Calculated properties

- NbLaSr2O6 (Fm-3m): AM05 average volume per atom 15.9 Å³/atom
- Zr5HfC (Cm): r²SCAN average distance between each Hf atom and its closest neighbour 2.246 Å, average distance between each Zr atom and its closest neighbour 2.282 Å
- AlAuPd2 (P4/mmm): GGA-PBEsol lowest q = 0 optical phonon frequency ν_opt (minus sign if imaginary) 91.77 1/cm, basal-plane ρe-ph at 300 K 6.051 μΩ-cm, phonon-limited resistivity along the c axis at 300 K 5.339 μΩ-cm, e-ph coupling constant 0.212, mean free path le of conduction electrons at 300 K 20.62 nm
- AlB4N5 (I-4): GFN1-xTB (tight binding) C13 186.5 GPa, C33 534.1 GPa, C44 261.2 GPa, polycrystalline Poisson's ratio ν (Hill average) 0.207, Vickers hardness (empirical model) 32.84 GPa, isotropic aggregate VP 13.19 km/s
- Gd2Si2O7 (C2/m), +1.5% biaxial strain in the (100) plane: HSE average volume per atom 13.7 Å³/atom [observed: unstrained Gd2Si2O7 (P-1): volume 12.29 Å³/atom (diffraction)]
- RbTlCuAuI4 (C2), +1% uniaxial strain along [100]: PET-OMat-S (machine-learned potential) E(ε) − E(0) 0.160 meV/atom, uniaxial normal stress (compression negative) 0.115 GPa
- Hg2Zn2SSeTe2 (Fmm2): GGA-PBEsol average volume per atom 27.2 Å³/atom
- Li2O (P42/mnm), started as P42/mnm: rigid-ion Morse (force field) average volume per atom 10.0 Å³/atom [observed: Li2O (Fm-3m): volume 8.22 Å³/atom (diffraction)]
- Sc2HgSe2Te2 (C2), in the HgGa2Se2Te2 lattice: GGA-PBEsol (remark: without LO-TO splitting) top zone-centre optical mode 301 1/cm
- AlGa5P4Sb2 (Pmm2), ε_biax = -0.75% in the (001) plane: HSE (remark: without LO-TO splitting) top zone-centre optical mode 422 1/cm
- Al4AsS3 (I4/mmm): optB86b-vdW calculated band-gap energy 0.00 eV
- B2NAs (P-4m2), -0.8% uniaxial deformation along [001]: r²SCAN E(ε) − E(0) 0.845 meV/atom, uniaxial normal stress (compression negative) -3.349 GPa